fcc Ti, neutral interstitial hydrogen atom, cell size N_atoms = 27 / PW91 / density of states within about 0.4 eV of the Fermi level: 1.571 states/eV per atom
trigonal ordered In0.5Ga0.5P in P3m1, neutral vacancy on the indium sublattice, cell size N_atoms = 36 / HSE (remark: doubtful) / computed widest gap near the Fermi level: 0.830 eV / net spin moment of the cell: 1 μB / largest spin moment on one atom: 0.130 μB; vs expt.: undoped In0.5Ga0.5P (alloy, F-43m): band gap = 1.9 eV (295 K)
monoclinic lanthanum lutetium tantalum oxide (LaLuTa2O8) in C2 / GGA-PBEsol / lattice constant a: 7.024 Å / lattice constant b: 11.06 Å / lattice constant c: 5.076 Å
α-GeSe, two-dimensional (2D) nanosheet, 2-layer / r2SCAN+rVV10 / ionization energy: 4.9 eV; vs expt.: GeSe (orthorhombic layered, Pnma): ionisation energy = 5.48 eV (XPS)